{"compound": "zinc-blende AlAs", "experimental value": "bulk modulus 74 GPa (X-ray diffraction in a diamond anvil cell)", "method": "LDA", "bulk modulus K [GPa]": 74}
{"compound": "ScTlSeS", "space_group": "P2/m", "system": "1:1 superlattice", "method": "PET-OMat-S (machine-learned potential)", "bulk modulus K [GPa]": 46}
{"compound": "PtAg2Au2", "space_group": "P2/c", "system": "2:2 superlattice", "method": "EAM (force field)", "bulk modulus K [GPa]": 150}
{"compound": "FePdNi2", "space_group": "P4/mmm", "method": "EAM (force field)", "bulk modulus K [GPa]": 146}
{"compound": "Cd4S2TeSe", "space_group": "P-4m2", "system": "1:1 superlattice", "method": "PBEsol", "bulk modulus K [GPa]": 53}
{"compound": "MgCdHg2Te4", "space_group": "Pc", "system": "2:2 superlattice", "method": "SevenNet-0+D3(BJ) (machine-learned potential)", "bulk modulus K [GPa]": 39}
{"compound": "Ga3SbPAs", "space_group": "Pm", "system": "2:2 superlattice", "method": "PET-OMat-S (machine-learned potential)", "bulk modulus K [GPa]": 56}
{"compound": "Li4GaBSb2", "space_group": "R-3m", "system": "1:1 superlattice", "method": "PET-OMat-S (machine-learned potential)", "bulk modulus K [GPa]": 38}